Computed values

compound; space group; case; measured; method; remark; result
L10 AuCu; -; (1 1 0) face, film thickness 10.3 Å; -; r²SCAN; doubtful; electronic DOS in a window of about ±0.2 eV centered on the Fermi energy 0.346 states/eV per atom
Ta3Br8; -; 2D form; -; PET-OMAD-S (machine-learned potential); -; ΔE_f -1.0 eV atom⁻¹
CdSn3O4; -; Ag substituting for Sn (site 2 of 2) in a sheet, 16.7% Ag; -; PBE+D3(BJ); doubtful; E_vac − E_F 4.9 eV
InGa2Al2As5; R3m; (11-20) surface, 4.1 Å film; -; r²SCAN; doubtful: it includes the strain energy of another functional's geometry; γ_surf 0.6 J m-2
Pt2Mo-type VNi2; Immm, no. 71; (0 1 0) face, film thickness 8.8 Å; -; GGA-PBE; -; E_vac − E_F 4.5 eV
MoCoSi; F-43m, no. 216; (1 1 0) face, film thickness 3.9 Å; -; RPBE; -; magnetization M 0.0 μB/atom
ordered Zn0.5Cd0.5SiBi2; I-4, no. 82; -; -; r²SCAN; -; mean atomic volume 32 Å³/atom
galena (PbS); -; -; volume 26.15 Å³/atom (diffraction); PET-OMat-S (machine-learned potential); -; mean atomic volume 27 Å³/atom
SnGe2SSe2; P3m1, no. 156; (11-20) face, film thickness 5.9 Å; -; HSE03; -; theoretical energy band gap 0.6 eV
C3Si2; R3m, no. 160; neutral carbon vacancy (VC) (site 1 of 6), 40-atom simulation cell, Si-rich chemical potentials; -; GGA-PBEsol; -; defect formation enthalpy ΔH_f 3.4 eV
PtAgPb; Imma, no. 74; -; -; GGA-PBEsol; -; electronic DOS in a window of about ±0.4 eV centered on the Fermi energy 0.571 states/eV per atom
alpha-CdSO4; Pmn21, no. 31; (1 0 0) face, film thickness 6.6 Å; -; GGA-PBEsol; doubtful: it includes the strain energy of another functional's geometry; γ_surf 0.5 J m-2
LaBO3; -; thin (010)-oriented layer, approximately 8 Å thick, with S on the outermost O sites; -; GGA-PBEsol; -; "mean nearest-neighbour distance 1.633 Å; geometric thickness (center to center of the outermost atoms) 8.300 Å; minimum distance d_min from a substitution site to any atom in the rest of the slab 1.802 Å"
Cu4SO; P-43m, no. 215; -; -; GGA-PBE; -; average electron effective mass 0.59 m_e
cristobalite-like GeSe2; I-42d, no. 122; aluminum-for-germanium substitution (AlGe), Al doping level: 10%; -; GGA-PBEsol; -; "cell length a 5.593 Å; c lattice constant 9.910 Å; average distance from the dopant site to its 4 nearest neighbors 2.400 Å; relative change in volume per atom -3.115 %"
MnBi2Te4; R-3m, no. 166; 2D form, N = 2 layers; -; optB88-vdW; -; energy of cleavage 0.3 J m-2
AlIn5P2As3Sb; P1, no. 1; -; -; PET-MAD-S 1.6 (machine-learned potential); -; "shear modulus (VRH average) 27.93 GPa; E_VRH 72.26 GPa; highest zone-center phonon frequency of the computed cell 390.7 cm^-1; mixing energy relative to Al6P2As3Sb and In6P2As3Sb in the Cm structure -3.175 meV per atom; Poisson's ratio ν_H in the Hill approximation 0.294; calculated Vickers hardness (empirical relation) 4.217 GPa"
ordered Mg0.5Hg0.5S; P4/mmm, no. 123; (1 1 0) face, film thickness 16.3 Å; -; r²SCAN; -; electronic DOS in a window of about ±0.2 eV centered on the Fermi energy 0.155 states/eV per atom
CdMnTe2; P-3m1; -; -; MACE-MPA-0 (machine-learned potential); -; "shear modulus (VRH average) 12.01 GPa; E_VRH 33.26 GPa; single-crystal elastic constant C11 64.45 GPa; single-crystal elastic constant C12 40.75 GPa; single-crystal elastic constant C13 38.57 GPa; single-crystal elastic constant C33 70.36 GPa"
Ga2SbBi; R3m; neutral Bi vacancy, 28-atom cell; -; r²SCAN+SOC; -; electronic DOS in a window of about ±0.4 eV centered on the Fermi energy 0.204 states/eV per atom
Mg2HfSiO6; R3, no. 146; antimony-for-hafnium substitution (SbHf), substituted fraction x = 1/4; -; r²SCAN+D3(BJ); -; "total spin moment m_s of the cell 1 μ_B; maximum spin magnetic moment on a single atom 0.155 μ_B"
LuH2; I4/mmm, no. 139; neutral hydrogen vacancy (VH), (001)-oriented, in-plane biaxial strain of -2%, supercell size 24 atoms; -; optB88-vdW; -; electronic DOS in a window of about ±0.4 eV centered on the Fermi energy 0.236 states/eV per atom
TiAl; Amm2, no. 38; -; -; GGA-PBE; -; "electronic DOS in a window of about ±0.4 eV centered on the Fermi energy 0.933 states/eV per atom; intraband plasma frequency ω_p (isotropic average) 2.271 eV; orientationally averaged ρλ figure of merit 20.41 10⁻¹⁶ Ω m²"
HfSnZrTiS8; P2/m, no. 10; -; -; MACE-MPA-0 (machine-learned potential); doubtful: it includes the strain energy of another functional's geometry; mixing energy relative to Hf2ZrTiS8 and Sn2ZrTiS8 in the P2/m structure -5.044 meV per atom
CsRbZrCl6; F-43m, no. 216; -; -; SCAN; doubtful; hole conductivity effective mass (directional harmonic mean) 1.851 m_e
Ta2O5; Pmmn, no. 59; (0 1 0) face, film thickness 6.5 Å; -; vdW-DF-C09; -; ionization potential (IP) 5.4 eV
face-centered cubic Ag; -; (0 0 1) face, film thickness 10.1 Å; -; SCC-DFTB (tight binding); -; electronic DOS in a window of about ±0.2 eV centered on the Fermi energy 0.317 states/eV per atom
Mg2Zn2Sn3GeO12; R3; -; -; GGA-PBEsol; doubtful; hole conductivity effective mass (directional harmonic mean) 2.506 m_e
w-InN; -; germanium-for-nitrogen substitution (GeN), substituted fraction x = 1/18; -; r²SCAN+D3(BJ)-ATM; doubtful; total spin moment m_s of the cell 1.074 μ_B
InAlO3; R3c, no. 161; germanium-for-aluminum substitution (GeAl), substituted fraction x = 1/8; -; GGA-PBE; -; "cell length a 5.229 Å; c lattice constant 13.54 Å; average distance from the dopant site to its 6 nearest neighbors 1.956 Å; relative change in volume per atom 1.369 %"
MgZn2S3; Cc, no. 9; (0 1 0) face, film thickness 17.2 Å; -; GGA-PBEsol; -; conduction band minimum below the vacuum level 3.0 eV
MgSc2N2F2; F-43m, no. 216; -; -; HSEsol; -; theoretical energy band gap 3.2 eV